First-principles data

Task: estimate the DFT (LDA) result for ordered GaP<sub>0.25</sub>As<sub>0.25</sub>Sb<sub>0.5</sub> [Cm, #8] (biaxially strained by -3% in the (001) plane).
Answer: calculated band gap 0.00 eV

Q: What does vdW-DF-cx give for Li4AgBr5 [I4/mmm]?
A: The electron effective mass is 0.36 mₑ.

Q: What does DFT (LDA) give for NbPtS<sub>4</sub> (niobium platinum sulfide) [P2/m, #10]?
A: The mean atomic volume is 18.3 Å³ per atom.

Task: estimate the DFT-PBE result for InScO<sub>3</sub> (indium scandium oxide) [C2/m, #12] (biaxially strained by +3% in the (010) plane).
Answer: electron effective mass 0.42 mₑ

Task: estimate the PET-MAD-S 1.6 (machine-learned potential) result for MoReS<sub>2</sub>Te<sub>2</sub> [Pm, #6] (remark: doubtful: it includes the strain energy of another functional's geometry).
Answer: formation energy -0.37 eV/atom

Q: What does DFT-PBE give for Ru<sub>3</sub>Sb<sub>4</sub> (ruthenium antimonide) [C2/m, #12]?
A: The density of states within about 0.2 eV of the Fermi energy is 0.570 states/eV per atom.

Task: estimate the PBE+SOC result for a sheet of MoReS2Se2 (+4.5% uniaxial strain in its plane, at right angles to a shortest lattice vector).
Answer: density of states within about 0.2 eV of the Fermi energy 0.509 states/eV per atom

Task: estimate the DFT-PBEsol result for Hf<sub>2</sub>Mo<sub>3</sub>N<sub>5</sub> (hafnium molybdenum nitride) [R-3m, #166].
Answer: formation energy -0.95 eV/atom

Q: What does optB88-vdW give for Sr<sub>2</sub>IrVO<sub>6</sub> (strontium iridium vanadium oxide) [I4/m, #87]?
A: The calculated band gap is 0.24 eV.

Task: estimate the DFT-PBE result for Na2CaNI [P4/mmm] (-1.5% uniaxial strain along [100]).
Answer: lattice constant c 4.747 Å, theoretical density 3.262 g/cm³, average nearest-neighbor distance ⟨d<sub>NN</sub>⟩ 2.617 Å, minimum first-shell distance around I 3.407 Å, maximum first-shell I–neighbour separation r<sub>max</sub> 3.489 Å and mean ε<sub>trans</sub> 0.271 %

Q: What does DFT-PBEsol give for LaBi<sub>2</sub>AlO<sub>6</sub> (lanthanum bismuth aluminum oxide) [R3, #146]?
A: The electron effective mass is 0.83 mₑ.

Q: What does PET-OMat-S (machine-learned potential) give for HfNb<sub>2</sub>N<sub>3</sub> (hafnium niobium nitride) [P2/m, #10]?
A: The mean atomic volume is 11.3 Å³ per atom.

Task: estimate the DFT (r2SCAN) result for KLaZr2O6 [P4/mmm] (remark: doubtful).
Answer: electron effective mass 0.61 mₑ

Q: What does HSE06@PBE give for K<sub>4</sub>PbO<sub>4</sub> (potassium lead oxide) [P-1, #2] (at 1.5 GPa)?
A: The calculated band gap is 3.33 eV.

Q: What does DFT (LDA) give for ordered Hf<sub>0.5</sub>Zr<sub>0.5</sub>O<sub>2</sub> [Pc, #7] (biaxially strained by -1% in the (100) plane) (remark: doubtful)?
A: The electron effective mass is 1.46 mₑ.

Q: What does revPBE give for Cs3Bi2 [C2/c]?
A: The calculated band gap is 0.00 eV.

Task: estimate the DFT-PBEsol result for PbCd<sub>5</sub>S<sub>2</sub>Se<sub>4</sub> [Cm, #8] (+0.75% uniaxial strain parallel to [010]).
Answer: total energy per atom referenced to zero strain 0.158 meV/atom and σ (uniaxial, tension positive) 0.297 GPa

Q: What does DFT-PBEsol give for zinc blende CuCl [F-43m, #216]?
A: The Poisson's ratio (Hill) is 0.414, the isotropic aggregate V<sub>P</sub> is 4.187 km/s, the transverse sound velocity v<sub>t</sub> of the polycrystalline aggregate is 1.601 km/s and the Debye temperature derived from elastic moduli is 204.2 K.
Experiment gives it a Poisson's ratio of 0.396 (zincblende, Hill average from single-crystal stiffnesses, ultrasonic pulse), a longitudinal speed of sound of 3.512 km/s (zincblende, Hill average from single-crystal stiffnesses, ultrasonic pulse), a transverse speed of sound of 1.456 km/s (zincblende, Hill average from single-crystal stiffnesses, ultrasonic pulse) and a Debye temperature of 179 K.

Task: estimate the DFT (LDA) result for GaAlPSb [R3m].
Answer: mean atomic volume 23.9 Å³ per atom

Q: What does PBEsol+D3(BJ) give for Rb<sub>4</sub>SrSe<sub>2</sub>F<sub>2</sub> [P4/mmm, #123] (remark: doubtful: it includes the strain energy of another functional's geometry)?
A: The formation energy is -1.60 eV/atom.

Task: estimate the SevenNet-l3i5 (machine-learned potential) result for Zr<sub>3</sub>Si<sub>3</sub>N<sub>8</sub> [R3, #146] (-0.8% uniaxial strain parallel to [0001]).
Answer: total energy per atom referenced to zero strain 0.704 meV/atom and σ (uniaxial, tension positive) -2.384 GPa

Q: What does PBE+D3(BJ) give for ordered W<sub>0.5</sub>Mo<sub>0.5</sub>O<sub>2</sub> [P-6m2, #187] (+0.5% uniaxial strain parallel to [1-100])?
A: The mean atomic volume is 11.5 Å³ per atom.

Q: What does GW (G0W0 from PBEsol) give for Al4Se3S [P3m1]?
A: The calculated band gap is 2.01 eV.

Q: What does DFT-PBE give for ordered Li<sub>4</sub>Si<sub>0.5</sub>Ge<sub>0.5</sub>O<sub>4</sub> [Amm2, #38] (-0.5% uniaxial strain parallel to [010]) (remark: doubtful)?
A: The harmonic mean of the directional hole effective masses is 3.150 mₑ.

Q: What does vdW-DF-C09 give for cubic AlN [F-43m, #216] (biaxially strained by +1% in the (111) plane) (remark: without LO-TO splitting)?
A: The top zone-centre optical mode is 641 cm⁻¹.
When AlN (F-43m) is measured, the highest zone-centre phonon is 646 cm⁻¹ (film, infrared spectroscopic ellipsometry).

Task: estimate the DFT (LDA) result for Pb<sub>7</sub>Se<sub>6</sub>Te [C2/m, #12].
Answer: shear modulus (VRH average) 33.41 GPa, E<sub>VRH</sub> 83.87 GPa, Poisson's ratio (Hill) 0.255, isotropic aggregate V<sub>P</sub> 3.403 km/s, transverse sound velocity v<sub>t</sub> of the polycrystalline aggregate 1.952 km/s and Debye temperature derived from elastic moduli 213.2 K

Task: estimate the rev-vdW-DF2 result for ScNi<sub>6</sub>AsP<sub>3</sub> [P-6m2, #187] (-2.4% uniaxial strain parallel to [0001]).
Answer: density of states within about 0.4 eV of the Fermi energy 0.553 states/eV per atom, total energy per atom referenced to zero strain 3.888 meV/atom and σ (uniaxial, tension positive) -3.851 GPa

Q: What does SevenNet-0 (machine-learned potential) give for HfSi<sub>3</sub>O<sub>8</sub> [Fmm2, #42]?
A: The formation energy is -2.96 eV/atom.

Q: What does DFT-PBE give for Ba<sub>2</sub>Fe<sub>2</sub>OS<sub>2</sub>F<sub>2</sub> [I4/mmm, #139] (remark: doubtful: the average over energy may be far from the value at the Fermi level itself, and can even change the other way)?
A: The density of states within about 0.2 eV of the Fermi energy is 0.316 states/eV per atom and the spin polarisation near the Fermi level is -50.78 %.

Task: estimate the PET-OMat-S (machine-learned potential) result for CaZrMoO6 [P312].
Answer: mean atomic volume 13.8 Å³ per atom

Q: What does DFT (LDA) give for FeSi (iron silicide) [F-43m, #216]?
A: The density of states within about 0.2 eV of the Fermi energy is 1.631 states/eV per atom, the ⟨v<sub>F</sub>⟩ is 1.977 10⁵ m/s, the spin polarisation near the Fermi level is -70.96 % and the maximum local spin moment is 1.419 Bohr magnetons.

Q: What does DFT-PBE give for R-phase BiFeO<sub>3</sub> (remark: not the ground state)?
A: The net spin moment is 0.78 Bohr magnetons per atom.
When BiFeO3 (perovskite) is measured, the saturation moment per atom is 0.01 μB (in a saturating field, 5 K, weak ferromagnetism of canted antiferromagnet, epitaxial film, SQUID magnetometry).